DFT results

## santarosaite (copper metaborate)
r2SCAN+U, with HSE06's ε∞ results
static permittivity: 5.9
experiment: static permittivity = 5.3 (tetragonal, ceramic, 293 K, terahertz time domain spectroscopy)

## TlCuO (C2/c)
r2SCAN+U results
volume: 21.5 Å³ per atom

## Na2LiTaNb2O6 (P3m1)
r2SCAN results
net moment: 0.00 μB per atom

## Li2IrAg (Fm-3m)
r2SCAN, intrinsic part, bands filled at 300 K results
spin Hall conductivity in r2SCAN with the spin along its own flow: 0 ħ/e S/cm
spin Hall conductivity in r2SCAN: 912 ħ/e S/cm

## Na5Sb (Pmmn)
r2SCAN results
bulk modulus: 12 GPa

## perovskite calcium manganate (Pnma)
r2SCAN results
calculated least direct gap: 1.42 eV
experiment: band gap = 1.55 eV (onset of optical conductivity)

## CaY4ReIr2AlH24 (R3m)
r2SCAN results
remark: without LO-TO splitting
top optical phonon: 2107 cm⁻¹

## InHfTaO6 (P42nm)
r2SCAN results
shear modulus: 95 GPa
Young's modulus: 249 GPa

## SrMg30NiO32 (P4/mmm)
r2SCAN+U results
remark: without scattering by spins
lattice thermal conductivity along a at 300 K by the Boltzmann equation in r2SCAN+U: 16.07 W/(m K)
lattice thermal conductivity along b at 300 K by the Boltzmann equation in r2SCAN+U: 16.07 W/(m K)
lattice thermal conductivity along c at 300 K by the Boltzmann equation in r2SCAN+U: 16.23 W/(m K)
lattice thermal conductivity in its best direction at 300 K by the Boltzmann equation in r2SCAN+U: 16.23 W/(m K)
mean lattice thermal conductivity with one isotope of each element at 300 K by the Boltzmann equation in r2SCAN+U: 16.52 W/(m K)

## NaSc3S4 (R-3m)
r2SCAN+rVV10 results
net moment: 0.00 μB per atom

## BaMgAg4 (100) (Cmmm)
r2SCAN results
work function: 3.52 eV

## CsTlIn2O4 (I-4)
r2SCAN+rVV10 results
net moment: 0.00 μB per atom